DFT results

[PBEsol] Co12BaB6 [R-3m], compare: mixture: volume in PBEsol = 9.95 Å³ per atom, formation energy in PBEsol = -0.289 eV per atom, largest moment on an atom in PBEsol = 0.81 μB
[r²SCAN+U] MnKPO4 [R-3]: magnetic moment = 0.00 μB per atom
[r²SCAN] wurtzite BP: magnetic moment = 0.00 μB per atom
[r²SCAN] NaYTc2O6 [P21/m]: volume = 11.4 Å³ per atom
[r²SCAN] Gd2O2Te [I4/mmm]: largest atomic moment = 6.85 μB, magnetisation = 0.00 T, lead of parallel spins over the best other order = -5 meV per magnetic atom
[PBE] PtLu2SrO6 [P2_1]: volume = 13.1 Å³ per atom
[r²SCAN+U+rVV10] Mn2NaRbO4 [Pmn2_1]: formation energy = -1.94 eV per atom
[r²SCAN] AuNaS [Fddd]: volume = 22.7 Å³ per atom
[HSE06] AuSr2Sb [Fm-3m]: computed band gap = 0.85 eV
[G0W0 from r²SCAN] ordered Ba0.25Sr0.75O [Pm-3m]: computed excess of the least direct gap over the band gap by G0W0, before the exciton = 0.00 eV
[PBEsol] Ta2Sr2O7 [Cmc2_1]: volume = 13.9 Å³ per atom; vs measured: volume = 13.84 Å³/atom (diffraction)
[HSE06] Sn2MgCaSr2 [Pmc2_1]: volume = 32.4 Å³ per atom
[r²SCAN] V6Ge2C [P-62m]: bulk modulus = 195 GPa
[r²SCAN+rVV10] IrMnP [P4/nmm]: volume = 14.3 Å³ per atom
[PBEsol] Ti5Bi3 [P63/mcm]: volume = 19.9 Å³ per atom
[r²SCAN+U] Co2GeO4 [Imma]: computed band gap = 0.79 eV; vs measured: Co2GeO4 (Fd-3m): band gap = 3.16 eV (diffuse reflectance)
[PBE] Mo2SF [P-6m2]: formation energy = -0.61 eV per atom
[r²SCAN+U] Fe5O3H3F7 [P1] (remark: the magnetic order is undecided): largest atomic moment = 3.46 μB, magnetisation = 0.72 T, lead of parallel spins over the best other order = -11 meV per magnetic atom
[r²SCAN+U fit to orders, Monte Carlo] NiSr2O2Cl2 [I4/mmm], transition: Néel: Néel temperature by the fit to orders = 127 K
[r²SCAN] ReAgN2 [P6_3/mmc]: energy given off on taking up O2 = 4.74 eV per molecule, mass that the first step takes up as O2 = 9.9 %
[HSE06+D3] As2Se2S [Cm]: computed least direct gap = 0.97 eV, density = 4.84 g/cm³, energy above competing phases = 48 meV/atom
[PBE] Mg2CsF5 [I4_1md]: density = 3.20 g/cm³, energy above competing phases = 59 meV/atom, cohesive energy = 4.46 eV/atom
[r²SCAN+rVV10] Cu2SrO2 [I4_1/amd]: bulk modulus = 87 GPa
[r²SCAN] ZrCuKS3 [Cmcm]: density = 3.71 g/cm³, cohesive energy = 4.71 eV/atom